Simulation summary

According to PBEsol, Co2 Rb2 Rh1 S4 [Fmmm, No. 69] has a volume of 21.9 Å³/atom. According to r²SCAN, GeBi2Te4 [I-4m2] has a volume of 33.6 Å³/atom. Experimentally, GeBi2Te4 (R-3m) has a volume of 29.61 Å³/atom (diffraction). At the LDA level, Ge2 Ni2 Pd1 Si1 [P4mm, No. 99] shows a volume of 13.5 Å³/atom. At the PBEsol level, Ge2 S8 Si1 Sn1 [P-4, No. 81] shows a volume of 24.0 Å³/atom. According to r²SCAN, CoPdNi2 [P4/mmm] has a volume of 11.8 Å³/atom. At the LDA level, Al3 As3 In1 P1 [Pm, No. 6] shows a volume of 22.8 Å³/atom. According to PET-MAD-S 1.6 (machine-learned potential), Pd2 Sr1 Y1 [Pm, No. 6] has a volume of 24.5 Å³/atom. At the SevenNet-l3i5 (machine-learned potential) level, ordered Nb3Mo0.75W0.25 [I4/mmm, No. 139] shows a volume of 17.8 Å³/atom. At the PBEsol level, La2Pd2Si3Ge [Amm2] shows a volume of 19.4 Å³/atom. At the rev-vdW-DF2 level, ordered Ta0.75Nb0.25Se2 [R3m, No. 160] shows a volume of 22.0 Å³/atom. At the r²SCAN level, Ag1 Hf2 Zn2 [P4/mbm, No. 127] shows a volume of 17.7 Å³/atom. According to SevenNet-0 (machine-learned potential), Al4 Ca2 La1 Si4 Y1 [C2/m, No. 12] has a volume of 22.1 Å³/atom. At the rev-vdW-DF2 level, alpha-arsenic telluride [C2/m, No. 12] shows a volume of 28.7 Å³/atom. Experimentally, it has a volume of 28.25 Å³/atom (diffraction). According to HSE06, Al4 Ir1 Ni1 Rh1 [Amm2, No. 38] has a volume of 14.2 Å³/atom. According to r²SCAN, Bi2 Ca1 Pd4 [P42/mnm, No. 136] has a volume of 20.7 Å³/atom. According to r²SCAN, Ag1 Ba1 Zn2 [R-3m, No. 166] has a volume of 25.7 Å³/atom. According to BEEF-vdW, Ag1 S2 Tl1 [I-42d, No. 122] has a volume of 27.3 Å³/atom. According to PET-OMAD-S (machine-learned potential), Nb2O5 [P-1] has a volume of 13.9 Å³/atom. Measurements on Nb2O5 (C2/c) find a volume of 11.91 Å³/atom (diffraction). According to PBEsol, Cu2 Sn1 Te3 [Imm2, No. 44] has a volume of 28.0 Å³/atom. According to PBEsol, ThCr2Si2-type BaRh2As2 has a volume of 20.7 Å³/atom. At the PBEsol level, AlGaGe4Sb2 [I-4] shows a volume of 26.1 Å³/atom. At the r²SCAN level, Al1 Ga3 N1 P3 [Cm, No. 8] shows a volume of 18.1 Å³/atom. According to r²SCAN, Au2 Ca1 In2 Sr1 [C2/m, No. 12] has a volume of 25.7 Å³/atom. At the PBEsol level, Au12 In6 Pd1 [R-3, No. 148] shows a volume of 18.7 Å³/atom.